{"formula": "(101̄4) F₃Mo surface", "sg": "#167", "case": "top layer F, then MoF, from the bulk band edges", "xc": "DFT-HSE06", "IP [eV]": 7.25}
{"formula": "(0 1 0) HfO₆PtSr₂ surface", "sg": "#14", "case": "top layer 2 O, then Sr₂PtHfO₂, from the bulk band edges", "xc": "DFT-HSE06", "IP [eV]": 6.42}
{"formula": "(4 0 1̄) ordered ZrSe₀.₅S₁.₅ surface", "sg": "#12", "case": "top layer Se, then S, Zr and S, from the bulk band edges", "measured": "ZrSe0.5S1.5 (alloy, P-3m1): ionisation energy = 6.74 eV ((001) face, photoemission threshold)", "xc": "r²SCAN+rVV10", "IP [eV]": 6.26}
{"formula": "(0 1 1) alpha-PbO2-type F₂Zn surface", "case": "top layer F, then Zn, from the bulk band edges", "xc": "DFT-r2SCAN", "IP [eV]": 8.13}
{"formula": "(1 0 1) As₂OSSr₅ surface", "sg": "#123", "case": "top layer half a plane of Sr₂O, then Sr, from the bulk band edges", "xc": "DFT-HSE06", "IP [eV]": 2.57}
{"formula": "(1 1 0) Ge₂MnO₇Sr₂ surface", "sg": "#113", "case": "top layer half a plane of Mn, then 2 O, from the bulk band edges", "xc": "DFT-HSE06", "IP [eV]": 5.39}
{"formula": "(1 0 0) Mg₂O₄Zr surface", "sg": "#12", "case": "top layer O, then Mg, from the bulk band edges", "xc": "DFT-HSE06", "IP [eV]": 7.29}
{"formula": "Cu2CdGeSeS3", "sg": "Cm", "case": "(010) surface, ending in half a plane of CuS over CuS, from the bulk band edges", "xc": "DFT-r2SCAN", "IP [eV]": 5.64}
{"formula": "Ba3SrO4", "sg": "Cmmm", "case": "(130) surface, ending in half a plane of Ba over O, from the bulk band edges", "xc": "DFT-HSE06", "IP [eV]": 3.13}
{"formula": "(0 0 1) Al₂Cu₃GaSe₆ surface", "sg": "#5", "case": "top layer CuGaSe₂, then CuAlSe₂ and CuAlSe₂, from the bulk band edges", "xc": "DFT-HSE06", "IP [eV]": 5.77}
{"formula": "(1 0 1) BaS₄Tm₂ surface", "sg": "#62", "case": "top layer S, then Tm, from the bulk band edges", "xc": "DFT-HSE06", "remark": "4f levels left out", "IP [eV]": 6.39}
{"formula": "merwinite (Ca₃MgO₈Si₂)", "case": "(1 0 0) surface, top layer O (out of CaO₂), then CaO (out of CaO₂) and Si, from the bulk band edges", "xc": "DFT-HSE06", "IP [eV]": 8.38}
{"formula": "(1 0 5) Cu₂HgO₄ surface", "sg": "#141", "case": "top layer O, then HgO (out of HgO₃), 2 Cu (out of 3 Cu) and HgO₃, from the bulk band edges", "xc": "DFT-r2SCAN", "IP [eV]": 6.46}
{"formula": "ZnIn2SnSb4", "sg": "I-42m", "case": "(001) surface, ending in half a plane of Sb over 2 In, from the bulk band edges", "xc": "r²SCAN+rVV10", "IP [eV]": 4.60}
{"formula": "(112̄0) phenakite-type BeF₄Li₂ surface", "case": "top layer half a plane of F, then 2 F and Li₂Be, from the bulk band edges", "xc": "DFT-r2SCAN", "IP [eV]": 9.80}
{"formula": "rock-salt SrS", "sg": "Fm-3m", "case": "(110) surface, ending in SrS over SrS, from the bulk band edges", "xc": "r²SCAN+rVV10", "IP [eV]": 4.88}
{"formula": "(1 0 0) Ba₄O₁₀PtTi₂ surface", "sg": "#64", "case": "top layer half a plane of O, then 2 O and Ba₄PtTi₂O₄, from the bulk band edges", "xc": "DFT-r2SCAN", "IP [eV]": 5.13}
{"formula": "Al2SnTe", "sg": "I-42d", "case": "(101) surface, ending in half a plane of Al over Te, from the bulk band edges", "xc": "r²SCAN+rVV10", "IP [eV]": 4.79}
{"formula": "(2 1 0) F₆InLa surface", "sg": "#225", "case": "top layer F, then F and LaInF₂, from the bulk band edges", "xc": "DFT-r2SCAN", "IP [eV]": 9.53}
{"formula": "(1 1 0) Ag₂GeHgS₃Se surface", "sg": "#8", "case": "top layer half a plane of Hg, then S, from the bulk band edges", "xc": "DFT-HSE06", "IP [eV]": 5.90}
{"formula": "MnRh2O4", "sg": "Fd-3m", "case": "(100) surface, ending in half a plane of Mn over 2 O, from the bulk band edges", "xc": "r²SCAN+U", "IP [eV]": 4.54}
{"formula": "(0 0 1) BrClSn surface", "sg": "#62", "case": "top layer Br, then Sn, from the bulk band edges", "xc": "r²SCAN+rVV10", "IP [eV]": 6.76}
{"formula": "(1 0 0) NaBr·2H₂O surface", "sg": "#14", "case": "top layer 2 H, then Br, from the bulk band edges", "xc": "r²SCAN+rVV10", "IP [eV]": 6.60}
{"formula": "(1 0 0) H₂KNO₃S surface", "sg": "#57", "case": "top layer O, then S, from the bulk band edges", "xc": "DFT-r2SCAN", "IP [eV]": 8.19}